Simulation summary

C₄H₄N₂O₃ (space group #2), pressure: 6 GPa | HSE06+D3 | cell parameter a 4.301 Å | b-axis lattice constant 6.780 Å | cell length c 6.707 Å | crystallographic density Dx 2.188 g cm⁻³ | average distance from each atom to its closest neighbor 1.121 Å | shortest N nearest-neighbour distance 1.036 Å; vs lab value: C4H4N2O3 (P-1): a = 4.62, b = 7.049, c = 7.345 Å (single crystal, 150 K, single-crystal X-ray diffraction, on the paper's own axes)
UCo₂Ge₂ (space group #139), (001)-plane biaxial strain: +1.6% | PBEsol | cell parameter a 4.029 Å | cell length c 9.435 Å | crystallographic density Dx 10.87 g cm⁻³ | average distance from each atom to its closest neighbor 2.470 Å | shortest Ge nearest-neighbour distance 2.312 Å | maximum first-shell Ge–neighbour separation r_max 2.449 Å; vs lab value: unstrained UCo2Ge2 (I4/mmm): a = 4.008, c = 9.842 Å (diffraction)
TiNbN₂ (space group #123), (001)-plane biaxial strain: +1.6% | r2SCAN | cell parameter a 3.120 Å | cell length c 4.292 Å | crystallographic density Dx 6.708 g cm⁻³ | average distance from each atom to its closest neighbor 2.146 Å | shortest Ti nearest-neighbour distance 2.146 Å | maximum first-shell Ti–neighbour separation r_max 2.206 Å
Al4SiO8 (space group C2/m), -3.6% biaxial strain in the (001) plane | HSE06 | cell parameter a 11.35 Å | b-axis lattice constant 2.748 Å | cell length c 9.107 Å | crystallographic density Dx 3.736 g cm⁻³ | average distance from each atom to its closest neighbor 1.754 Å | shortest Si nearest-neighbour distance 1.737 Å; vs lab value: unstrained Al4SiO8 (mullite, Pbam): density = 3.096 g/cm³ (single crystal, 298 K)
NpSi₃ (space group #123), (001)-plane biaxial strain: +2.4% | PBEsol | cell parameter a 4.070 Å | cell length c 3.881 Å | crystallographic density Dx 8.300 g cm⁻³ | average distance from each atom to its closest neighbor 2.812 Å | shortest Np nearest-neighbour distance 2.812 Å | maximum first-shell Np–neighbour separation r_max 2.878 Å
ordered CuI₂Br₀.₅Cl₀.₅ (space group #6) | r2SCAN | cell parameter a 4.074 Å | b-axis lattice constant 12.13 Å | cell length c 5.262 Å | crystallographic density Dx 4.914 g cm⁻³ | average distance from each atom to its closest neighbor 2.470 Å | conventional unit cell angle β 103.0 degrees
GeBi₂S₂Te₂ (space group #44), pressure: 2 GPa | r2SCAN | cell parameter a 5.675 Å | b-axis lattice constant 6.065 Å | cell length c 11.77 Å | crystallographic density Dx 6.639 g cm⁻³ | average distance from each atom to its closest neighbor 2.650 Å | shortest Te nearest-neighbour distance 2.845 Å
In₃Ga₃P₂As₄ (space group #156) | PBEsol | cell parameter a 4.092 Å | cell length c 20.27 Å | crystallographic density Dx 5.170 g cm⁻³ | average distance from each atom to its closest neighbor 2.475 Å
RuPd₅ (space group #12), under uniaxial strain of -0.8% in the [100] direction | r2SCAN | cell parameter a 4.722 Å | b-axis lattice constant 8.282 Å | cell length c 4.748 Å | crystallographic density Dx 11.97 g cm⁻³ | average distance from each atom to its closest neighbor 2.719 Å | shortest Pd nearest-neighbour distance 2.697 Å
CeN (space group Fm-3m) | r2SCAN | cell parameter a 5.036 Å | crystallographic density Dx 8.016 g cm⁻³ | average distance from each atom to its closest neighbor 2.518 Å | shortest N nearest-neighbour distance 2.518 Å | maximum first-shell N–neighbour separation r_max 2.518 Å; vs lab value: a = 5.02 Å (NaCl type), density = 7.89 g/cm³ (cubic, 298 K)
Y₂ZrN₃ (space group #164) | r2SCAN | cell parameter a 3.367 Å | cell length c 8.323 Å | crystallographic density Dx 6.321 g cm⁻³ | average distance from each atom to its closest neighbor 2.359 Å
VMo₂NbO₈ (space group #10), (100)-plane biaxial strain: +1% | r2SCAN | cell parameter a 4.768 Å | b-axis lattice constant 2.826 Å | cell length c 9.740 Å | crystallographic density Dx 5.868 g cm⁻³ | average distance from each atom to its closest neighbor 1.962 Å | shortest O nearest-neighbour distance 1.923 Å
ordered Zr₀.₇₅Ti₀.₂₅O₂ (space group #215) | HSE06 | cell parameter a 5.063 Å | crystallographic density Dx 5.751 g cm⁻³ | average distance from each atom to its closest neighbor 1.994 Å | shortest Zr nearest-neighbour distance 2.096 Å | maximum first-shell Zr–neighbour separation r_max 2.329 Å
SnPtO₄ (space group #65), (100)-plane biaxial strain: -1.5% | r2SCAN | cell parameter a 6.575 Å | b-axis lattice constant 6.500 Å | cell length c 3.150 Å | crystallographic density Dx 9.320 g cm⁻³ | average distance from each atom to its closest neighbor 1.999 Å | shortest Pt nearest-neighbour distance 1.992 Å
Ni₃Te₄ (space group #166), pressure: 20 GPa | r2SCAN | cell parameter a 3.600 Å | cell length c 32.22 Å | crystallographic density Dx 9.459 g cm⁻³ | average distance from each atom to its closest neighbor 2.487 Å | shortest Te nearest-neighbour distance 2.452 Å | maximum first-shell Te–neighbour separation r_max 2.553 Å
Ta₂Co (space group #140) | r2SCAN | cell parameter a 6.085 Å | cell length c 4.967 Å | crystallographic density Dx 15.20 g cm⁻³ | average distance from each atom to its closest neighbor 2.560 Å | shortest Ta nearest-neighbour distance 2.598 Å | maximum first-shell Ta–neighbour separation r_max 3.228 Å; vs lab value: a = 6.116, c = 4.969 Å (diffraction)